Computed values

formula & space group & system & measured & functional & remark & result \\
\hline
Hg3AsCl2Br & Pm & - & - & B3LYP & - & theoretical E$_{g}$^dir 1.299 eV \\
Y2CBrCl & Cm & Cm order & - & N12-SX & - & theoretical VBM–CBM gap 1.62 eV \\
La4BiS7 & P-4m2 & at 1 GPa & - & DFT-LDA & - & theoretical VBM–CBM gap 0.00 eV \\
SnLuO & P4/nmm & - & - & SCAN+rVV10 & - & volume per atom 18.7 Å³/atom \\
cubic TaPb$_{2}$ScO$_{6}$ & - & - & a = 8.136 Å (powder X-ray diffraction) & HSE06 hybrid DFT & - & unit-cell parameter a 8.122 angstrom; volumetric mass density 9.127 g/cm³; average nearest-neighbour interatomic distance 2.168 angstrom; closest interatomic contact involving lead 2.872 angstrom \\
Y$_{4}$S$_{3}$O$_{4}$ & Amm2 & - & - & DFT (PBEsol) & - & hole eff. mass (directional harmonic avg.) 0.873 m₀ \\
MgZnSSe & Pm & +1.6% biaxial strain in the (001) plane & - & N12 & - & theoretical VBM–CBM gap 2.14 eV \\
CoPbBaGe$_{2}$ & I4mm & - & - & HSE06 hybrid DFT & - & compression modulus 71 GPa \\
Cd$_{4}$SnSSe$_{4}$ & R3m & - & - & rev-vdW-DF2 & - & electronic DOS in a window of about ±0.2 eV centered on the Fermi energy 0.118 states/eV per atom \\
SnKRbCl$_{6}$ & I$\bar{4}$ & - & - & PET-OMAD-S+D3(BJ) (machine-learned potential) & - & compression modulus 19 GPa \\
Ga$_{2}$NbTa$_{2}$ & P4/mbm & - & - & DFT (PBEsol) & - & elastic stiffness constant C$_{33}$ 293.7 GPa; elastic stiffness constant C$_{44}$ 145.1 GPa; ν$_{H}$ 0.254; polycrystalline P-wave velocity 5.349 km/s; v$_{t}$ (polycrystal) 3.072 km/s; Debye temperature derived from elastic moduli 400.9 K \\
Al$_{2}$SeSCl$_{2}$ & Pm & - & - & GW (G0W0 from HSE06) & - & theoretical E$_{g}$^dir 5.998 eV; median photon energy of the optical transitions 10.07 eV \\
Al$_{5}$GaP$_{5}$As & P3m1 & - & - & PET-OMAD-S (machine-learned potential) & - & enthalpy of formation -0.52 eV per atom \\
KCs$_{2}$SbF$_{6}$ & Fm$\bar{3}$m & - & - & SCAN & - & theoretical E$_{g}$^dir 4.658 eV \\
Ni$_{3}$Sr$_{4}$As & Pmm2 & - & - & vdW-DF2 & - & electronic DOS in a window of about ±0.2 eV centered on the Fermi energy 0.582 states/eV per atom \\
SrSbS4 & P-1 & +1.5% biaxial strain in the (001) plane & - & DFT (PBEsol) & - & volume per atom 25.2 Å³/atom \\
MoWSi$_{3}$C$_{5}$ & R3m & -4.5% biaxial strain in the (0001) plane & - & MACE-MPA-0 (machine-learned potential) & - & energy relative to the unstrained structure 55.38 meV atom⁻¹; mean in-plane stress (negative in compression) -19.28 GPa \\
monoclinic aluminum niobate & - & - & - & r²SCAN+rVV10 & doubtful & electron effective mass 1.34 m₀ \\
UAsS & P4/nmm & - & bulk modulus 105 GPa (high-pressure energy-dispersive X-ray diffraction) & DFT (PBEsol) & - & compression modulus 111 GPa \\
lithium barium orthosilicate (Li$_{2}$BaSiO$_{4}$) & I$\bar{4}$2m & on the lattice of Li2BaGeO4 & - & DFT (PBEsol) & - & theoretical E$_{g}$^dir 4.557 eV \\
zinc-blende mercury telluride & - & - & formation enthalpy -33.89 kJ/mol & r2SCAN meta-GGA & - & enthalpy of formation -0.19 eV per atom \\
MoSrS$_{4}$ & I4$_{1}$/amd & +3% biaxial strain in the (001) plane & - & HSE06 hybrid DFT & - & strain along the (001) plane normal -1.111 % \\
CZTS (Cu$_{2}$ZnSnS$_{4}$) & Pmc2$_{1}$ & - & - & r2SCAN meta-GGA & - & relative energy E$_{rel}$ (reference: Pmn21 ordering) 40.17 meV atom⁻¹ \\
ZnNa$_{2}$Br$_{4}$ & Cmmm & +1% biaxial strain in the (001) plane & - & HSEsol & - & theoretical VBM–CBM gap 4.35 eV \\
Pd$_{4}$PtFeMn$_{4}$ & P4mm & on the lattice of Mn4FePtNi4 & - & AM05 & - & magnetization M 1.95 Bohr magnetons per atom \\
CdHg$_{5}$S$_{3}$Se$_{3}$ & P3m1 & on the lattice of Hg5ZnS3Se3 & - & HSE06 hybrid DFT & - & theoretical VBM–CBM gap 0.26 eV \\
BaSn2O3 & C2/c & at 2 GPa & - & HSE06 hybrid DFT & - & theoretical VBM–CBM gap 1.67 eV \\
C$_{8}$H$_{6}$I$_{4}$ & P$\bar{1}$ & at 1.5 GPa & - & PET-OMAD-S+D3(BJ) (machine-learned potential) & - & volume per atom 14.0 Å³/atom \\
CuRh$_{3}$Sc$_{4}$ & P4/mmm & - & - & DFT-LDA & - & electronic DOS in a window of about ±0.2 eV centered on the Fermi energy 0.486 states/eV per atom \\
B19 IrW & Pmma & - & - & optB88-vdW & - & electronic DOS in a window of about ±0.2 eV centered on the Fermi energy 0.648 states/eV per atom; Fermi velocity averaged over the Fermi surface 5.691 10⁵ m/s; polycrystalline shear modulus in the Voigt-Reuss-Hill approximation 182.7 GPa; Young's modulus (Voigt–Reuss–Hill average) 463.6 GPa; ν$_{H}$ 0.269; polycrystalline P-wave velocity 5.310 km/s \\
Ga$_{2}$NiCo & P4mm & - & - & rev-vdW-DF2 & - & theoretical VBM–CBM gap 0.00 eV \\
Mn$_{2}$BaGe$_{2}$ & I4/mmm & spins alternating (100) planes & - & r2SCAN meta-GGA & - & magnetization M 0.00 Bohr magnetons per atom \\